Simulation summary

Crystal	Space group	System	Theory	Remark	Mean atomic volume [A^3/atom]	experimental value
Pd2Pb	P63/mmc	-2% biaxial strain in the (0001) plane	SevenNet-l3i5 (machine-learned potential)	-	18	-
hexagonal HfNi7	P-6m2	-	GAM	-	12	-
trigonal CrMoP2	P-3m1	-	PET-OMat-S (machine-learned potential)	-	14	-
hexagonal ScLiO2	P6_3/mmc	-	r²SCAN	-	13	-
tetragonal Rh8CuNi	P4/mmm	pressure: 16 GPa	SevenNet-0 (machine-learned potential)	-	13	-
orthorhombic W7Si	Fmmm	-	MACE-MPA-0 (machine-learned potential)	-	16	-
C10H6Br2AgAt4N2	P-1	at 1 GPa	r2SCAN+D3(BJ)	-	18	-
ZrTiSe4	P2/m	-3% uniaxial strain along [010]	vdW-DF3-opt2	-	23	unstrained ZrTiSe4 (P2/m): volume 23.13 Å³/atom (diffraction)
Co3Pt2Ni	P3m1	-	PBEsol	-	12	-
cubic PuGe3	Pm-3m	-	PBEsol	not the ground state	18	-
rhombohedral BaScB2O6	R-3	ε_[1-100] = -1%, uniaxial	r²SCAN	-	13	-
KScPb2O6	P4/mmm	at 6 GPa	r²SCAN	-	14	-
hexagonal Sn4C2TeSe	P-6m2	pressure: 9 GPa	PBEsol	-	18	-
Ba6Zn2AgIn3	Immm	-	PBEsol	-	34	-
monoclinic neptunium disilicide	C2/c	(001) biaxial strain, ε = +1.5%	PBEsol	-	18	-
Sn3Si3C4Ge2	Cm	-	MACE-MPA-0 (machine-learned potential)	-	17	-
MoPt2	Immm	at 8 GPa	PET-OMAD-S (machine-learned potential)	-	14	MoPt2 (Immm) at ambient pressure: volume 15.06 Å³/atom (diffraction)
scheelite lutetium orthoniobate	-	-	MACE-MPA-0 (machine-learned potential)	-	12	-
triclinic AgBiS	P1	pressure: 2 GPa	r²SCAN	-	25	-
tetragonal VAg8	I4/mmm	AFM stacking of FM (001) layers	PBEsol	-	17	-
In2Ga3P4Sb	Cm	-2.4% uniaxial strain along [010]	PBEsol	-	23	-
N-diniobium pentoxide	-	(001) biaxial strain, ε = +2%	PBEsol	-	14	unstrained Nb2O5 (C2/c): volume 11.91 Å³/atom (diffraction)
Ba3RhC3N3	P63/m	-0.8% uniaxial strain along [11-20]	PBEsol	-	21	-
rock-salt hafnium(III) nitride	Fm-3m	ε_[111] = +1.2%, uniaxial	WC	-	12	unstrained HfN (Fm-3m): volume 11.53 Å³/atom (diffraction)